Within GFN1-xTB (tight binding), Si3Ge2Sn (P3m1) (remark: without LO-TO splitting) is found to have a highest phonon wavenumber at q = 0 (without LO–TO splitting) of 423 cm⁻¹. Within GGA-PBEsol, MgZnTe2 (P-4m2) (+1% biaxial strain in the (001) plane) (remark: without LO-TO splitting) is found to have a highest phonon wavenumber at q = 0 (without LO–TO splitting) of 269 cm⁻¹. TiZrPb2O6 (P4mm) ((001) in-plane biaxial strain of +1.2%) was studied in PET-OMat-S (machine-learned potential) (remark: without LO-TO splitting), where its highest phonon wavenumber at q = 0 (without LO–TO splitting) equals 782 cm⁻¹. Within GGA-PBEsol, AlSc2YN4 (I4/mmm) (remark: without LO-TO splitting) is found to have a highest phonon wavenumber at q = 0 (without LO–TO splitting) of 539 cm⁻¹. Within r2SCAN+D3(BJ), InGa3S4 (P3m1) (on the lattice of InGa3Se4) (remark: without LO-TO splitting) is found to have a highest phonon wavenumber at q = 0 (without LO–TO splitting) of 321 cm⁻¹. InBN2 (P3m1) (lattice fixed to that of GaBN2) was studied in PET-OMAD-S (machine-learned potential) (remark: without LO-TO splitting), where its highest phonon wavenumber at q = 0 (without LO–TO splitting) equals 1398 cm⁻¹. Within PBE+D3(BJ), ordered Cd0.5Zn0.5S (P3m1) (remark: without LO-TO splitting) is found to have a highest phonon wavenumber at q = 0 (without LO–TO splitting) of 326 cm⁻¹. Within PBEsol+D3, Si5C3 (P-43m) (remark: without LO-TO splitting) is found to have a highest phonon wavenumber at q = 0 (without LO–TO splitting) of 672 cm⁻¹. Within r²SCAN, hexagonal NiSe (P63/mmc) (at 2.5 GPa) (remark: without LO-TO splitting) is found to have a highest phonon wavenumber at q = 0 (without LO–TO splitting) of 220 cm⁻¹. Within GGA-PBEsol, ZnHg4CdTe6 (Cm) (remark: without LO-TO splitting) is found to have a highest phonon wavenumber at q = 0 (without LO–TO splitting) of 167 cm⁻¹. ordered PbS0.25Se0.75 (Pmm2) (initial symmetry Pmm2) was studied in LDA (remark: without LO-TO splitting), where its highest phonon wavenumber at q = 0 (without LO–TO splitting) equals 176 cm⁻¹. NbO2 (R-3m) was studied in PBE+D3(BJ) (remark: without LO-TO splitting), where its highest phonon wavenumber at q = 0 (without LO–TO splitting) equals 543 cm⁻¹. NbH (I4/mmm) ((001) in-plane biaxial strain of -0.75%) was studied in r²SCAN (remark: without LO-TO splitting), where its highest phonon wavenumber at q = 0 (without LO–TO splitting) equals 1630 cm⁻¹. CuAu-type In0.5Ga0.5P (uniaxially strained by +1.5% along [110]) was studied in GGA-PBEsol (remark: without LO-TO splitting), where its highest phonon wavenumber at q = 0 (without LO–TO splitting) equals 334 cm⁻¹. In the lab, unstrained In0.5Ga0.5P (alloy, F-43m) shows a highest zone-centre phonon of 372 cm⁻¹ (infrared transmission). BaSrHf2O6 (Fm-3m) was studied in GGA-PBEsol (remark: without LO-TO splitting), where its highest phonon wavenumber at q = 0 (without LO–TO splitting) equals 841 cm⁻¹. ZnSiN2 (P3m1) was studied in GGA-PBEsol (remark: without LO-TO splitting), where its highest phonon wavenumber at q = 0 (without LO–TO splitting) equals 1000 cm⁻¹.